{"compound": "Ca2SbH", "space_group": "No. 129", "method": "PBEsol", "lowest optical phonon at the zone centre (negative if imaginary) [cm⁻¹]": 70.24}
{"compound": "CdIn2GeN4", "space_group": "No. 121", "method": "TASK", "hole mass (harmonic mean over directions) [m_e]": 0.255}
{"compound": "LaSc2H3At6", "space_group": "No. 8", "system": "on the lattice of LaSc2F3At6", "method": "r²SCAN", "computed band gap [eV]": 2.3}
{"compound": "ZrTiRh", "space_group": "No. 129", "method": "PET-OMat-S (machine-learned potential)", "bulk modulus [GPa]": 142}
{"compound": "LaIn2", "space_group": "Fd-3m", "method": "AM05", "energy of formation [eV/atom]": -0.5}
{"compound": "Zr2CN", "space_group": "No. 99", "method": "PBEsol", "volume [Å³/atom]": 12}
{"compound": "In4NPAs2", "space_group": "No. 111", "method": "r²SCAN", "volume [Å³/atom]": 24}
{"compound": "Hf2N", "space_group": "P42/mnm", "method": "HSE06", "density of states within about 0.4 eV of the Fermi level [states/eV per atom]": 0.320, "highest zone-centre vibration of the computed cell [cm⁻¹]": 568.8}
{"compound": "Cd2Zn2S3Se", "space_group": "R3m", "method": "r²SCAN", "mean electron mass [m_e]": 0.16}
{"compound": "AgCN", "space_group": "No. 183", "method": "sX-LDA", "lowest optical phonon at the zone centre (negative if imaginary) [cm⁻¹]": 144.1}
{"compound": "ZnGa4P4S", "space_group": "R3m", "system": "+1.5% biaxial strain in the (11-20) plane, other dimensions held", "method": "optB88-vdW", "computed smallest direct gap [eV]": 1.427}
{"compound": "NaAgCd4Ga2Se8", "space_group": "No. 6", "method": "HSE06", "volume [Å³/atom]": 28}
{"compound": "MgHg2Te3", "space_group": "No. 44", "system": "at 6 GPa", "method": "r²SCAN", "computed smallest direct gap [eV]": 0.959}
{"compound": "PbO2", "space_group": "No. 87", "system": "-4.5% uniaxial strain along [110]", "method": "CHGNet 0.3.0 (machine-learned potential)", "volume [Å³/atom]": 18, "lab value": "unstrained PbO2 (P42/mnm): volume = 13.88 Å³/atom (diffraction)"}
{"compound": "Li2CaSi", "space_group": "F-43m", "method": "PET-OMat-S (machine-learned potential)", "volume [Å³/atom]": 20}
{"compound": "Co2SbAsS2", "space_group": "P21", "system": "+3% uniaxial strain along [001]", "method": "PET-OMat-S+D3(BJ) (machine-learned potential)", "remark": "without LO-TO splitting", "top optical phonon [cm-1]": 380}
{"compound": "HfTi2C3", "space_group": "P3m1", "method": "PBEsol", "energy of formation [eV/atom]": -0.6}
{"compound": "SnSi7C8", "space_group": "P-4m2", "method": "PET-OMAD-S+D3(BJ) (machine-learned potential)", "shear modulus (Hill average) [GPa]": 158.6, "Young's modulus (Hill average) [GPa]": 379.8, "elastic constant C11 [GPa]": 462.4, "elastic constant C12 [GPa]": 34.02, "elastic constant C13 [GPa]": 133.6, "elastic constant C33 [GPa]": 354.6}
{"compound": "3R-WS2", "system": "-1.2% uniaxial strain along [1-100]", "method": "rev-vdW-DF2", "remark": "doubtful: the differences between the cells may be largely numerical noise or rounding", "lattice thermal conductivity along the c axis at 300 K [W/(m K)]": 2.825, "lab value": "unstrained WS2 (P63/mmc): thermal conductivity = 1.7 W/(m K) (along c, 295 K)"}
{"compound": "Ta3W", "space_group": "No. 223", "method": "PBEsol", "density of states within about 0.2 eV of the Fermi level [states/eV per atom]": 1.174}
{"compound": "K2Na2GeO4", "space_group": "No. 12", "method": "LDA", "volume [Å³/atom]": 14}
{"compound": "RuRh4Co5", "space_group": "P4/mmm", "method": "PBEsol", "remark": "doubtful: it relaxed to a cell whose proportions differ from the given one's by over 8%", "energy of formation [eV/atom]": 0.2}
{"compound": "Ba2RuZnO6", "space_group": "Fm-3m", "system": "+2% uniaxial strain along [111], other dimensions held", "method": "PBEsol+DMFT", "remark": "not the ground state", "largest lasting moment of a d shell in the paramagnet [μB]": 1.373, "largest instantaneous moment of a d shell [μB]": 2.076, "mass enhancement of the quasiparticles": 2.067}
{"compound": "Ca2MgSe3", "space_group": "P-3m1", "method": "r²SCAN", "mean electron mass [m_e]": 0.43}